rock salt vanadium(IV) carbide, -1% biaxial strain in the (001) plane; rev-vdW-DF2; density of states within about 0.2 eV of the Fermi level: 0.549 states/eV per atom; mean Fermi velocity: 4.769 10⁵ m/s; energy relative to the unstrained cell: 4.286 meV/atom; mean in-plane stress, positive in tension: -8.003 GPa
HfZrTi2S8 in Pm; GGA-PBE; calculated band gap: 0.63 eV
Sn2CuAg5 in P2_1/m, no. 11, +2.4% uniaxial strain along [001], other dimensions held; GGA-PBEsol; calculated band gap: 0.00 eV
Zr2GeSiO8 in I-4, no. 82; PBE0@PBE; calculated band gap: 6.96 eV
AuIn3 in Pm-3n, on the lattice of AuTl3; GGA-PBE; density of states within about 0.2 eV of the Fermi level: 0.402 states/eV per atom
ordered Mg0.5Zn0.5O in R-3m, no. 166, +1.5% biaxial strain in the (0001) plane; GGA-PBE; lattice constant a: 3.088 Å; lattice constant c: 14.69 Å; density: 4.999 g/cm³; mean distance to the nearest neighbour: 2.152 Å; shortest distance from Mg to its first shell of neighbours: 2.142 Å; longest distance from Mg to its first shell of neighbours: 2.142 Å
Pd4SiGe in P-6m2, at 9 GPa; GGA-PBE; density of states within about 0.2 eV of the Fermi level: 0.447 states/eV per atom
YLa in P-6m2, no. 187, at 4 GPa; DFT-LDA; density of states within about 0.2 eV of the Fermi level: 1.448 states/eV per atom
Al3Ga3As5Sb in Cm, no. 8, -1% biaxial strain in the (001) plane; MACE-MPA-0+D3(BJ) (machine-learned potential); volume: 23.3 Å³/atom
vacancy-ordered double perovskite cesium chlorostannate, at 1 GPa; r²SCAN; lattice constant a: 10.25 Å; density: 3.686 g/cm³; mean distance to the nearest neighbour: 2.710 Å; shortest distance from Sn to its first shell of neighbours: 2.449 Å; longest distance from Sn to its first shell of neighbours: 2.449 Å; change in volume: -6.581 % [experimental value: Cs2SnCl6 (K2PtCl6 type (J1_1), Fm-3m) at ambient pressure: a = 10.37 Å]
PtZrSe4 in P2/m, no. 10; PBE+D3(BJ); lattice constant a: 5.892 Å; lattice constant b: 3.753 Å; lattice constant c: 6.039 Å; density: 7.499 g/cm³; mean distance to the nearest neighbour: 2.583 Å; β of the conventional cell: 92.97 °
Na2GaAlO4 in C2/m; GGA-PBEsol; lattice constant a: 10.78 Å; lattice constant b: 2.931 Å; lattice constant c: 5.087 Å; density: 4.323 g/cm³; mean distance to the nearest neighbour: 2.056 Å; β of the conventional cell: 99.09 °
Ta2NbCN2 in Imm2, +1% biaxial strain in the (001) plane; GGA-PBE; lattice constant a: 5.930 Å; lattice constant b: 9.324 Å; lattice constant c: 5.186 Å; density: 11.46 g/cm³; mean distance to the nearest neighbour: 2.104 Å; shortest distance from C to its first shell of neighbours: 2.083 Å
Pb2PdZr in P4/nmm, no. 129; PET-MAD-S 1.6 (machine-learned potential); bulk modulus: 71 GPa
tetragonal Ruddlesden-Popper Hf2Sr3O7; MACE-MPA-0 (machine-learned potential); formation energy: -3.42 eV/atom
ordered Hf0.25Zr0.75O2 in Amm2, no. 38, +1% biaxial strain in the (010) plane; HSE06@PBE; calculated smallest direct gap: 6.226 eV
Ni3Pb2S2 in R-3m, -1.5% biaxial strain in the (0001) plane; HSE; calculated band gap: 0.00 eV
SnAsGe2 in Pmm2, at 8 GPa; GGA-PBEsol; volume: 19.1 Å³/atom
antifluorite dimagnesium germanide; GGA-PBEsol; bulk modulus: 53 GPa [experimental value: bulk modulus 54.6 GPa (Voigt average from measured stiffnesses)]
AlGaInSb3 in P3m1, no. 156; SevenNet-l3i5 (machine-learned potential); lowest optical phonon at the zone centre (negative if imaginary): 31.16 cm⁻¹
indium(II) telluride-II; r²SCAN; volume: 30.3 Å³/atom [experimental value: volume 29.22 Å³/atom (diffraction)]
NaInI4 (sodium tetraiodoindate), freestanding sheet; GGA-PBEsol; mean distance to the nearest neighbour: 2.939 Å; height between the outermost atoms: 3.458 Å; lattice constant a: 4.281 Å; lattice constant b: 7.700 Å; mean distance from the In site to its 6 nearest neighbours: 2.941 Å
AgRbF3 in Pm-3m, no. 221, started as Cmmm; GGA-PBE; formation energy: -1.97 eV/atom
LiMn2S4 in Fd-3m; GGA-PBE (remark: doubtful); density of states within about 0.4 eV of the Fermi level: 0.489 states/eV per atom; spin polarisation near the Fermi level: -66.64 %